Simulation summary

Crystal & Symmetry & Case & Method & Remark & Result & measured \\
\hline
CH$_{2}$CH$_{2}$OH(ads) on Mo(110) & - & - & r2SCAN+rVV10//rev-vdW-DF2 & the same calculation in rev-vdW-DF2 missed its lab check & formation energy (against CH4(g), H2O(g) and H2(g)) 0.91 eV & - \\
rutile TiO2 with 2 Ca for Ti and 2 O vacancies in 8 formula units & - & lowest arrangement found, stress-free, space group Amm2, the ideal rutile cell's axes a ≤ b & PBEsol & the same calculation in PBEsol on the r2SCAN+rVV10 structure missed its lab check; the rutile cell is probably only metastable; the rutile cell is partly reconstructed; its symmetry isn't settled & optical permittivity along a 4.85; optical permittivity along b 4.85; optical permittivity along c 5.32 & - \\
fcc Cu(111) / Si-terminated fluorite CoSi2(111) junction & - & from bottom to top, 9:4 cell coincidence, strain no more than 0.5%, close-packed rows aligned & r2SCAN & this method missed its lab check; an idealized interface & work of adhesion (between the lower Cu and the upper CoSi2) 2.65 J/m² & - \\
non-crystalline GaF$_{3}$ & - & reaction Ga* + 3 F* + 3 Al(CH3)3(g) → Ga vacancy + Ga(CH3)3(g) + 3 AlF(CH3)2(g) at a top Ga atom (originally bonded to 5 F), surface unit cell of 1.39 nm² & ωB97M-V//r2SCAN+rVV10 & r2SCAN+rVV10 missed its lab check on which materials etch; one site of one small amorphous model & overall reaction energy per atom removed -0.55 eV & - \\
fluorine-passivated Si(100)-2×1 surface with one fluorine atom on each dimer atom & - & etch step (*Si)2(*SiF)Si• + HCl(g) → (*Si)2(*SiF)SiCl + H(g) (the dangling bond taking Cl from HCl), 1.18 nm² supercell & HSE06-D3(BJ)//r2SCAN+rVV10 & its k-points omit Γ, so the gap may be too wide & lowest unoccupied level of the slab (after the step, with any gaseous product gone, relative to vacuum) -5.15 eV & - \\
reaction Ru(acac)* → Ru* + acac* on Ru/Si-terminated CsCl-type RuSi(110) & - & acac: acetylacetonate & optB88-vdW//rev-vdW-DF2 & the same calculation in rev-vdW-DF2 missed its lab check & activation barrier from the adsorbed reactant 0.93 eV & - \\
unsaturated bond on a Ge atom bonded to three other Ge atoms, close to the interface of GeO$_{2}$ on Ge(001) & - & 0.9 Å into the Ge from interface 1, total charge 0, reaction: Ge• + HF → Ge-F + H & HSE06 & one path at one site in one model; a route with other bond changes is lower; more than one step, with one saddle converged; not checked against measurements & energy of the transition state relative to the neutral dangling bond alone and HF in the gas 1.79 eV & - \\
gaseous WF2(NH2) & - & name: amidodifluorotungsten & CCSD(T)//ωB97X-D3(BJ) & not checked against measurements & anion vertical detachment energy 1.00 eV & - \\
baddeleyite (ZrO$_{2}$) & - & aluminum substituting for zirconium, charge 0, spin 1/2, about C1 symmetry, nucleus: Zr with 7 O at 2.03 to 2.34 Å, 2.34 Å from the atom with the most spin & r2SCAN on HSE06 geometries & a lower, rearranged state exists; the isotropic part is numerically unsure by about 3 MHz; the isotropic part lacks core polarization; in a test radical the isotropic part was over 25% off the all-electron value & isotropic ⁹¹Zr hyperfine coupling a 8.70 MHz & - \\
bare (0001) face of ruthenium & - & (cyclopentadienyl)tris(dimethylamido)hafnium adsorbed on a full inhibitor layer of pivalic acid (bound by tBuCOOH → C5H9O2* + ½ H2; 3.8 per nm²), cell footprint 1.57 nm², gas pressure set to 10 Pa & transition-state theory on optB88-vdW//r2SCAN+rVV10 & not checked against measurements; with estimated vibrations & log10 of the equilibrium fractional coverage by the intact molecule, ignoring reactions (250 °C) -8.1 & - \\
the gas-phase reaction Mg(acac)2(OMe2) → Mg(acac)2 + Me2O & - & acac: acetylacetonato & r2SCAN-D4//PBE0-D3(BJ) & not checked against measurements & bond dissociation enthalpy at 298 K 44.3 kJ/mol & - \\
delafossite PdCoO$_{2}$ & - & structure optimized with r2SCAN & LAK & - & ballistic conductance per area (across the (0001) plane) 0.0283 ×10¹⁵ S/m²; ballistic conductance per area (across the (10-10) plane) 0.384 ×10¹⁵ S/m²; ballistic conductance per area (across the (11-20) plane) 0.420 ×10¹⁵ S/m²; ballistic conductance per area (across the (10-11) plane) 0.380 ×10¹⁵ S/m² & - \\
bare (110) face of RuAl & - & Si atom (bonded to 2 F, and to 2 Ru of the surface) of intact adsorbed SiF2, at a coverage of 1.00/nm² & r2SCAN on r2SCAN+rVV10 geometries & - & Bader charge of Si (ground state) 1.92 e; Bader charge of Si (with the core hole, counting its charge) 1.26 e; adsorbate's gain of Bader electrons with the core hole (which overstates the charge transfer) 1.50 & - \\
bare (100) face of TiN & - & full inhibitor layer of 1-hexyne (bound by BuCCH → C6H9* + ½ H2), in-plane cell area 1.78 nm², areal density of 5.6 molecules/nm² & RPBE//r2SCAN+rVV10 & r2SCAN+rVV10 missed its lab check on layers' densities and losses; its electronic state is in doubt; the full layer is unfavourable at 200 °C and 100 Pa & mean reaction energy per molecule 0.49 eV; reaction energy of putting back the most weakly held molecule 1.19 eV & - \\
rhombohedral Pd$_{3}$Ca$_{2}$Ge & R$\bar{3}$m, #166 & - & PBEsol & - & lattice constant a 5.5655 Å; lattice constant c 12.2344 Å & a = 5.619, c = 12.167 Å (single crystal, single-crystal X-ray diffraction) \\
wz-ZnO with a cation-site Ca concentration of 8.33% & - & fully relaxed, single Zn$_{44}$Ca$_{4}$O$_{48}$ SQS, single domain & HSE06 & the same calculation in r2SCAN+rVV10 missed its lab check & piezoelectric constant d33 14.0 pm/V; piezoelectric constant d31 -6.4 pm/V; piezoelectric constant d15 -10.0 pm/V; piezoelectric constant d33,f of a clamped film (along c) 7.02 pm/V & - \\